Calculated properties

| Crystal | Space group | System | measured | Method | Formation energy per atom [eV atom⁻¹] |
|---|---|---|---|---|---|
| Sr$_2$FeVO$_6$ | Fm$\bar{3}$m | - | - | DFT (r2SCAN) | -2.71 |
| Mn$_2$Cr$_3$O$_8$ | C2/m | - | - | r2SCAN+U | -2.08 |
| ZrNi2Be4 | P42/mnm | - | - | DFT (r2SCAN) | -0.30 |
| Li2Ni7Si3 | I4/mmm | - | - | DFT (r2SCAN) | -0.45 |
| TlCdF3 | Pm-3m | - | - | HSEsol | -2.07 |
| Li$_2$PtSe$_2$ | Immm | - | - | r2SCAN+rVV10 | -0.84 |
| α-CaCr$_2$O$_4$ | - | - | CaCr2O4 (Pnma): formation enthalpy -2.71 eV/atom (298 K, thermochemical tables) | r2SCAN+U | -2.70 |
| KMn4AsSe3 | C2/m | - | - | r2SCAN+rVV10 | -0.88 |
| Eu5Nb4TcO20 | C2/c | - | - | DFT (r2SCAN) | -3.01 |
| Na$_2$TiWO$_4$ | Pmma | - | - | DFT (r2SCAN) | -2.33 |
| SOCl2 | Cm | - | - | r2SCAN+D4 | -0.68 |
| Pb$_2$ReTcO$_6$ | Fm$\bar{3}$m | - | - | DFT (r2SCAN) | -1.44 |
| YNi$_4$Au | F$\bar{4}$3m | spin-unpolarized | - | DFT (r2SCAN) | -0.34 |
| LiLaAs | P6$_3$/mmc | - | - | DFT (r2SCAN) | -1.20 |
| Pa(BH$_4$)$_4$ | I$\bar{4}$2m | - | - | r2SCAN+rVV10 | -0.18 |
| LiMnFeF$_6$ | R3 | - | - | hybrid DFT (HSE06) | -2.84 |